* LaYO3 (P-3m1): DFT-PBEsol volume 15 A^3/atom
* orthorhombic In2Sc3YN6 (No. 25): PET-MAD-S 1.6+D3(BJ) (machine-learned potential) volume 12 A^3/atom
* high quartz (silica), under biaxial strain of -1.2% in the (0001) plane: non-SCC DFTB (tight binding) volume 13 A^3/atom; vs experiment: unstrained SiO2 (P6222): volume = 13.23 Å³/atom (diffraction)
* orthorhombic CsGeI2Br (No. 47), under biaxial strain of -1% in the (001) plane: DFT-PBE volume 41 A^3/atom